First-principles data

Crystal; Space group; System; Functional; Remark; Result; observed
InSbS4; I-4, tetragonal; -; HLE17; doubtful; reciprocal of the direction-averaged inverse hole effective mass 1.557 m_e; -
HfIrCuAl; F-43m; -; HSE06; -; "C44 59.63 GPa; Poisson's ratio (Hill) 0.388; polycrystalline longitudinal sound velocity 4.405 km/s; isotropic aggregate VS 1.886 km/s; Debye temperature from elastic constants 255.3 K"; -
AlNbO4; I-4m2; -; PBEsol; -; volume per atom 11.4 Å³/atom; -
τ-manganese aluminum; -; biaxially strained by -2.4% in the (110) plane; PBEsol; -; "density of states N(E) averaged over approximately EF ± 0.2 eV 0.554 states/eV per atom; mean Fermi speed 4.510 10⁵ m/s; spin polarization around the Fermi energy -40.23 %; maximum local spin moment 2.215 μ_B; strain energy Es 10.94 meV atom⁻¹; mean in-plane stress (negative in compression) -5.780 GPa"; unstrained MnAl (τ, P4/mmm): ordered moment 1.94 μB (for Mn)
ordered Cs1.5Rb0.5N3I; P4, tetragonal; -; AM05; -; "mean high-frequency relative permittivity 2.917; mean long-wavelength refractive index 1.708; birefringence n∥ − n⊥ relative to the optic axis -0.116"; -
RbCsGeBr4; I4mm, tetragonal; -; MACE-MPA-0+D3(BJ) (machine-learned potential); without LO-TO splitting; maximum zone-center phonon frequency (no LO-TO splitting) 124 cm⁻¹; -
SrSc2O4; Ama2; +1% biaxial strain in the (010) plane, other dimensions held; PBEsol; without LO-TO splitting; maximum zone-center phonon frequency (no LO-TO splitting) 723 cm⁻¹; -
NiAs-type chromium(II) telluride; -; -; HSE06; -; calculated band gap 0.00 eV; band gap 0 eV (B8_1 (NiAs type), metallic, no gap)
niobium aluminum antimonide (Nb2AlSb3); P-4m2, tetragonal; -; optB88-vdW; -; calculated band gap 0.00 eV; -
Mo3TiS6Te2; P3m1, trigonal; -; r2SCAN+D3(BJ); without LO-TO splitting; maximum zone-center phonon frequency (no LO-TO splitting) 445 cm⁻¹; -
ordered FrRb3Te1.5Se0.5; Fmm2, orthorhombic; -; PBEsol; -; volume per atom 50.3 Å³/atom; -
Ti-Zn compound TiZn; Cmmm, orthorhombic; -; r2SCAN; -; formation energy from the elements -0.23 eV atom⁻¹; -
magnesium zinc oxide (MgZn2O3); P3m1, trigonal; (0001) biaxial strain, ε∥ = +3%, ε⊥ = 0; r2SCANh; -; calculated band gap 2.52 eV; MgZn2O3 (alloy, P63mc): band gap 3.99 eV (film, optical transmission)
SrSiSn3; Fmm2, orthorhombic; -; SOGGA11; -; calculated band gap 0.00 eV; -
TiRuRhIn; F-43m; -; PBEsol; doubtful; "electron-phonon coupling strength λ 0.048; electron MFP at 300 K 44.85 nm"; -
scandium bismuth sulfide (ScBi3S6); R-3, rhombohedral; -; HSE06; -; calculated band gap 2.43 eV; -
tantalum tungsten molybdenum nitride (TaWMo2N4); P-3m1, trigonal; -; PBEsol+DMFT; -; calculated band gap 0.00 eV; -
Li-Pd-Cu compound LiPd2Cu9; P-3m1, trigonal; -; LDA; doubtful: it includes the strain energy of another functional's geometry; formation energy from the elements -0.08 eV atom⁻¹; -
scandium sulfide (Sc3S4); I4/mmm, tetragonal; biaxially strained by +0.8% in the (100) plane; PBEsol; -; volume per atom 19.2 Å³/atom; -
trigonal barium silicide; -; uniaxial ε_[11-20] = -2.4%, ε⊥ = 0; PBEsol; -; intrinsic resistivity at 300 K 25.8 uOhm cm; -
Cd3BeTe3Se; R3m, rhombohedral; -; HSE06; -; calculated minimum direct band gap 1.872 eV; -
V-Co-Zn compound VCo2Zn; Fm-3m, cubic; -; PBEsol+DMFT; -; "largest screened d-shell local moment in the paramagnetic phase 0.387 μ_B; maximum equal-time d-shell moment 1.861 μ_B; quasiparticle mass enhancement 1.672"; -
NiO2; P63mc; -1.5% biaxial strain in the (0001) plane; r2SCAN+D3(BJ); -; volume per atom 9.6 Å³/atom; -
ZnLaPN; R3m, rhombohedral; -; HSE06; without LO-TO splitting; maximum zone-center phonon frequency (no LO-TO splitting) 565 cm⁻¹; -
Rh-In compound Rh3In4; R-3m, rhombohedral; -; rev-vdW-DF2; doubtful: it includes the strain energy of another functional's geometry; formation energy from the elements -0.31 eV atom⁻¹; -
Al2InP2As; Cm, monoclinic; -; LDA; -; K0 79 GPa; -
BaPbF6 (barium hexafluoroplumbate(IV)); R-3m, rhombohedral; -; PET-MAD-S 1.6 (machine-learned potential); -; formation energy from the elements -2.98 eV atom⁻¹; -
Cs2KRbPt2C4; Cm; -2% biaxial strain in the (010) plane; HSE06; -; frequency of the lowest Γ-point optical mode (negative values denote imaginary frequencies) 14.64 cm⁻¹; -
Mn2Pd3Cu; P4/mmm; -; PBEsol; -; "density of states N(E) averaged over approximately EF ± 0.4 eV 0.466 states/eV per atom; maximum local spin moment 3.685 μ_B"; -
ordered In0.2Al0.8Sb; Cm, monoclinic; -; PET-OMat-S+D3(BJ) (machine-learned potential); -; Debye temperature from elastic constants 251.8 K; -
La2PSb; P4/mmm; -; HSE06; -; formation energy from the elements -1.57 eV atom⁻¹; -
ordered Cd0.75Hg0.25Se0.5Te0.5; P3m1, trigonal; -; CAM-B3LYP; -; calculated band gap 2.85 eV; -